First-principles data

Q: What does SevenNet-l3i5 (machine-learned potential) give for Ag2Ga2SeS3 in No. 1 (remark: doubtful)?
A: The volume is 23.3 Å³ per atom.

Task: estimate the DFT-PBE result for rock-salt CrN in Fm-3m (remark: not the ground state; doubtful; without LO-TO splitting).
Answer: highest zone-center phonon 184 cm⁻¹
When CrN (Fm-3m) is measured, the highest zone-centre phonon is 403 cm⁻¹ (film, 300 K, far-infrared ellipsometry).

Task: estimate the MEAM (force field) result for intermetallic MnFeNi6 in No. 123.
Answer: lowest optical phonon at the zone centre (negative if imaginary) 142.6 cm⁻¹

Task: estimate the PET-OMat-S (machine-learned potential) result for intermetallic NiRu in No. 123.
Answer: volume 12.3 Å³ per atom